PBEsol run on RhCuTe4 (P2/m), -1.6% uniaxial strain along [100] finished: density of electronic states g(E) within roughly 0.2 eV on either side of the Fermi level = 0.439 states/eV per atom, strain-induced change in total energy = 1.073 meV per atom, uniaxial stress (tension positive) = -0.998 GPa
HSE06 run on AlRu3Ti2 (P4/mmm, tetragonal), +1.2% biaxial strain in the (001) plane finished: strain-induced change in total energy = 6.555 meV per atom, average in-plane stress (σxx + σyy)/2 (tensile > 0) = 5.954 GPa
r2SCAN+rVV10 run on ordered Sr2TeBr1.5Cl0.5 (Cm, monoclinic) finished: enthalpy of formation = -2.41 eV per atom
mBEEF run on CdMg2O3 (P-3m1, trigonal), -0.8% biaxial strain in the (10-10) plane finished: strain-induced change in total energy = 1.517 meV per atom, average in-plane stress (σxx + σyy)/2 (tensile > 0) = -2.691 GPa
r2SCAN run on zinc hexafluorostannate (R-3, rhombohedral) finished: volume = 13.3 Å3/atom [measured: volume = 13.55 Å³/atom (diffraction)]
LDA (VWN) run on titanium(II) telluride (Pnma, orthorhombic) finished: calculated Eg = 0.00 eV
r2SCAN run on ordered Sc4ZrMg0.5Zn0.5 (I4/mmm, tetragonal) finished: min. optical phonon freq. at Γ (imag. as negative) = 80.94 1/cm
PBEsol run on AuNiTi2 (P4mm, tetragonal) finished: elastic tensor component C13 = 136.3 GPa, elastic tensor component C33 = 220.8 GPa, elastic tensor component C44 = 94.64 GPa, Poisson's ratio (Voigt–Reuss–Hill average) = 0.321, longitudinal sound velocity vl (polycrystalline) = 5.023 km/s, transverse elastic wave velocity in the polycrystal = 2.580 km/s
HSE06 run on CORu2 (R3m, rhombohedral) finished: calculated minimum direct band gap = 1.298 eV
MN12-SX run on Ba2CdO6Se (Fm-3m, cubic) finished: calculated minimum direct band gap = 2.063 eV
PBEsol run on ordered CdSe0.5Te0.5 (I-42d, tetragonal) finished: bulk modulus K = 47 GPa
HSE06 run on indium monochloride (P6_3/mmc, hexagonal) finished: calculated minimum direct band gap = 3.302 eV
PBEsol run on LiNi9Pd2 (P-3m1, trigonal), on the lattice of LiPd2Cu9 finished: density of electronic states g(E) within roughly 0.4 eV on either side of the Fermi level = 1.417 states/eV per atom, spin polarization around the Fermi energy = -60.54 %, largest on-site spin moment = 0.646 Bohr magnetons
MS0 run on HfPt10Ta (C2/m, monoclinic) (remark: doubtful: it includes the strain energy of another functional's geometry) finished: enthalpy of formation = -0.66 eV per atom
PET-OMat-S (machine-learned potential) run on Nb3Ag2 (Fmmm) finished: volume = 18.1 Å3/atom
PBEsol+D3(BJ) run on AsKLi2 (Pmmn, orthorhombic) finished: enthalpy of formation = -0.62 eV per atom